Crystal  Symmetry  System  Theory  Remark  Result  observed
zinc-blende AlP  -  -  r²SCAN+rVV10  -  cohesive energy (Ec) 4.37 eV per atom  cohesive energy = 186.85 kcal/mol (sphalerite, heat of atomization from formation and evaporation heats)
braunite Mn7SiO12  -  -  r²SCAN  -  E_f -2.23 eV per atom  formation enthalpy = -4260 kJ/mol (braunite, 298.15 K)
sillenite Bi12TiO20  -  -  BEEF-vdW  -  compression modulus 48 GPa  -
chalcopyrite CuInS2  I-42d  -  r²SCAN  -  cohesive energy (Ec) 3.69 eV per atom  -
KBaB5O9  P21/c  on the r2SCAN structure  DD-RSH-CAM with spin-orbit coupling  -  calculated band gap Eg 9.47 eV  -
Sr2InNbO6  #14  -  r²SCAN  of the electrons alone, at long wavelengths  birefringence magnitude 0.00898  -
InPS4  I-4  -  B3LYP  -  calculated direct band gap 3.85 eV  band gap = 3.44 eV
Y2Mo4O15  #14  -  rVV10  -  calculated direct band gap 3.26 eV  -
cotunnite (PbCl2)  #62  -  optB88-vdW  -  E_f -1.41 eV per atom  formation enthalpy = -85.68 kcal/mol (298 K)
defect chalcopyrite ZnGa2Se4  I-4  on the r2SCAN structure  G0W0 and the Wannier-Mott model, for the lowest exciton, which may be dark or indirect  with the binding by the Wannier–Mott model  calculated optical energy gap 2.86 eV  band gap = 2.2 eV (defect chalcopyrite, 298 K, approximate)
KBiSe2  #166  -  revPBE  -  unit cell dimension a 4.364 Å; lattice constant c 23.659 Å  a = 4.264, c = 23.029 Å (298 K, synchrotron powder diffraction)
YbTe  #225  -  vdW-DF2  -  volume 34.4 Å³ per atom  volume = 32.25 Å³/atom (diffraction)
KNb3O8  #63  -  r²SCAN+D3  the highest of several in any direction  zone-center LO phonon frequency 1007 cm⁻¹  -
KH  #225  -  MS2  -  E_f -0.30 eV per atom  formation enthalpy = -57.8 kJ/mol (298 K, standard heat of formation)
Ba2YGaTe5  #36  -  RPBE  -  volume 38.6 Å³ per atom  volume = 34.73 Å³/atom (153 K, diffraction)
rock-salt ScN  Fm-3m  -  PET-OMat (a learned potential that was trained on PBE), at its own relaxed structure and not DFT's  -  volume 11.5 Å³ per atom  volume = 11.39 Å³/atom (diffraction)
skutterudite CeFe4P12  -  -  vdW-DF3-opt2  -  calculated band gap Eg 0.46 eV  optical gap = 0.23 eV (filled skutterudite, optical)
3R-CuAlO2  -  r2SCAN-D4 optimized structure  r²SCAN  -  ion-clamped dielectric constant 5.27  electronic permittivity = 3.6 (single crystal, along c, refractive index from interference fringes)
chalcopyrite AgGaS2  #122  -  LAK  -  volume 22.7 Å³ per atom  volume = 21.30 Å³/atom (diffraction)
URu2Si2  #139  -  r²SCAN0  -  unit cell dimension a 4.159 Å; lattice constant c 9.528 Å  a = 4.13, c = 9.57 Å
Heusler Co2TiSn  -  -  PET-OMATPES (a learned potential that was trained on r²SCAN), at its own relaxed structure and not DFT's  -  volume 13.9 Å³ per atom  volume = 13.91 Å³/atom (diffraction)
alpha-Ta2C  P-3m1  -  BEEF-vdW  -  volume 13.9 Å³ per atom  volume = 13.77 Å³/atom (293 K, diffraction)
Re3B  #63  -  r²SCAN+D4  from a calculation that gave no moduli  C11 630 GPa; C12 284 GPa; C13 282 GPa; C33 607 GPa; C44 -16.0 GPa; C66 246 GPa  -
ZnSO4·7H2O  #19  -  vdW-DF3-opt2  -  volume 8.7 Å³ per atom  -
B2 ScAl  Pm-3m  -  GGA-PBE  -  E_f -0.45 eV per atom  -
Mg3Al2Si3O12 garnet  -  -  optB88-vdW  -  volume 9.6 Å³ per atom  volume = 9.40 Å³/atom (diffraction)
Heusler Fe2MnSi  -  -  AM05  in its own antiferromagnetic order  magnetization M 0.00 μB per atom  saturation moment per atom = 0.44 μB (L21, spontaneous magnetisation at 4.2 or 5 K)
Sr3Cr2O8  #166  -  r²SCAN+D4  -  E_f -2.75 eV per atom  -
ReB4  #194  -  r²SCAN  -  compression modulus 322 GPa  -
ferroelectric LiTaO3  R3c  -  r²SCAN  -  longitudinal sound velocity 5.88 km s⁻¹; transverse sound velocity 3.53 km s⁻¹; θ_Debye 530 K  longitudinal speed of sound = 6.19 km/s (acoustic velocity for backward Brillouin scattering), transverse speed of sound = 3.514 km/s (trigonal, 298 K, Hill average of single-crystal elastic constants), Debye temperature = 527.6 K (trigonal, 298 K, from elastic constants, Hill average of measured adiabatic single-crystal elastic constants)
Aurivillius-phase SrBi2Nb2O9  #36  -  r²SCANh  -  highest zone-centre mode frequency (LO/TO splitting included) 904 cm⁻¹  -
kieserite-type FeSO4·H2O  -  -  HSE06+D3  D3 may have made this false  spin contribution to the Fe magnetic moment 3.47 Bohr magnetons  -